Computed values

At the PET-OMAD-S (machine-learned potential) level, HfTiTa2Si8 (hafnium titanium tantalum silicide) (Pm) (-3.6% biaxial strain in the (001) plane) shows a volume of 14 Å³/atom. At the DFT-PBE level, intermetallic CoCuInAl (P4mm) shows a density of 7.609 g/cm³, a mean distance to the nearest neighbour of 2.567 Å, a lattice constant a of 3.005 Å, a lattice constant c of 6.389 Å and a mean distance from the Co site to its 13 nearest neighbours of 2.740 Å. According to MACE-MPA-0 (machine-learned potential), PtTi2 (Fm-3m) has a shear modulus (Hill average) of 25.40 GPa, a Young's modulus (Hill average) of 70.83 GPa, an elastic constant C11 of 146.2 GPa, an elastic constant C12 of 94.69 GPa and an elastic constant C44 of 25.17 GPa. At the vdW-DF-cx level, HfTiV2O8 (hafnium titanium vanadium oxide) (C222) (on the lattice of HfTiZr2O8) (remark: doubtful) shows a density of states within about 0.4 eV of the Fermi level of 0.456 states/eV per atom and a spin polarisation near the Fermi level of 97.46 %. At the DFT-PBE level, BaZrAl4Ge4 (barium zirconium aluminum germanide) (P2/m) (-1.5% biaxial strain in the (001) plane, other dimensions held) shows a theoretical band gap of 0.0 eV. According to DFT-r2SCAN, HfZrO4 (Pc) (-1.6% biaxial strain in the (001) plane) has a lattice constant a of 4.987 Å, a lattice constant b of 4.963 Å, a lattice constant c of 5.311 Å, a density of 8.432 g/cm³, a mean distance to the nearest neighbour of 2.047 Å and a shortest distance from Zr to its first shell of neighbours of 2.021 Å. According to PET-MAD-S 1.6 (machine-learned potential), Li2TaNbO6 (lithium tantalum niobium oxide) (R-3) (+1.5% uniaxial strain along [11-20]) has an energy relative to the unstrained cell of 1.558 meV/atom and a uniaxial stress, positive in tension of 3.175 GPa. According to DFT-PBE, TiNbO4 (titanium niobium oxide) (Pmn21) (+2.4% biaxial strain in the (100) plane) (remark: doubtful) has a density of states within about 0.4 eV of the Fermi level of 0.372 states/eV per atom. At the DFT (LDA) level, 4H-CSi (started as P63mc) shows a theoretical band gap of 2.2 eV. Experiment gives CSi (P63mc) a band gap of 3.26 eV (4H polytype). At the DFT-PBEsol level, MgCd2Zn2Te5 (magnesium cadmium zinc telluride) (Imm2) (+1% biaxial strain in the (001) plane) shows a longest distance from Mg to its first shell of neighbours of 2.783 Å and a strain normal to the (001) plane of -1.268 %. At the DFT-PBE level, KMgBi (P4/nmm) (+2.25% shear strain between [100] and [001]) shows a lowest optical phonon at the zone centre (negative if imaginary) of 52.56 cm⁻¹. At the HSE03 level, SnSi5 (tin silicide) (P21/m) (+1% biaxial strain in the (001) plane) shows a theoretical smallest direct gap of 0.738 eV. At the MEAM (force field) level, Ti (P6/mmm) shows a bulk modulus of 105 GPa. In the lab, it shows a bulk modulus of 111 GPa (polycrystal, resonant ultrasound). At the SevenNet-0 (machine-learned potential) level, Sc3GaN4 (scandium gallium nitride) (P4/mmm) (on the lattice of Sc3InN4) shows a bulk modulus of 162 GPa. At the rev-vdW-DF2 level, As2S2Te (I41md) (on the lattice of Sb2S2Te) shows a theoretical band gap of 1.1 eV. At the PBEsol+U level, CdCoF4 (cadmium cobalt fluoride) (Cmmm) shows a magnetic moment of 0.5 μB/atom. At the PET-MAD-S 1.6 (machine-learned potential) level, Br3Cs2I3Sn (Fmm2) shows a formation energy of -1.4 eV/atom. At the SevenNet-0 (machine-learned potential) level, Sr2BiNbO6 (strontium bismuth niobium oxide) (Amm2) shows a lowest optical phonon at the zone centre (negative if imaginary) of 67.89 cm⁻¹. According to DFT-PBEsol, Cr2WHfN4 (P3m1) (remark: doubtful) has a lattice constant a of 2.811 Å, a lattice constant c of 21.85 Å, a density of 11.60 g/cm³, a mean distance to the nearest neighbour of 2.082 Å, a shortest distance from Cr to its first shell of neighbours of 2.009 Å and a longest distance from Cr to its first shell of neighbours of 2.114 Å. According to GW (G0W0 from PBE), AsCl2CsSr2 (P-6m2) has a theoretical band gap of 1.1 eV. According to DFT-PBEsol, intermetallic Ag3In3Bi2 (Pm) (+2% biaxial strain in the (001) plane) has a density of states within about 0.2 eV of the Fermi level of 0.393 states/eV per atom, an energy relative to the unstrained cell of -0.334 meV/atom and a mean in-plane stress, positive in tension of 0.141 GPa. At the PET-MAD-S 1.6 (machine-learned potential) level, lithium niobate-type GeO3Zn (-2% biaxial strain in the (0001) plane) shows a volume of 9 Å³/atom. According to GFN1-xTB (tight binding), Al5GaP6 (aluminum gallium phosphide) (P31m) has an elastic constant C44 of 29.73 GPa, a Poisson's ratio (Hill average) of 0.266, a Vickers hardness (empirical estimate) of 5.615 GPa, a longitudinal speed of sound in a polycrystal of 6.822 km/s, a transverse speed of sound in a polycrystal of 3.855 km/s and an elastic Debye temperature of 458.4 K. According to DFT-PBE, SrAg2Hg (Cmcm) (+3.6% uniaxial strain along [001]) (remark: doubtful) has an energy relative to the unstrained cell of 2.653 meV/atom.